Computed values

Au3SSe3Ta (space group R3m); PBEsol; volume: 26.6 Å³ per atom
Ga2In2S3Se (space group R3m), (0001) in-plane biaxial strain of +1%; rVV10; volume: 26.1 Å³ per atom
PtS2SnTe2 (space group P2/m), [100] axis strained uniaxially by -2.4%; rVV10 (remark: doubtful: it relaxed to a cell whose proportions differ from the given one's by over 8%); volume: 25.7 Å³ per atom
GePb5Sn2 (space group Pm), (001) in-plane biaxial strain of +3%; PBEsol; volume: 38.5 Å³ per atom
KO2Cl (space group Cmcm); r2SCAN+D4; volume: 17.5 Å³ per atom [measured: volume 18.07 Å³/atom (293 K, diffraction)]
ordered Ge0.625Si0.375 (space group R3m); MACE-MPA-0 (machine-learned potential); volume: 22.1 Å³ per atom
HfIn2 (space group P4/mmm); HSEsol; volume: 22.8 Å³ per atom
Na4AlInI6 (space group C2/m); LDA; volume: 33.0 Å³ per atom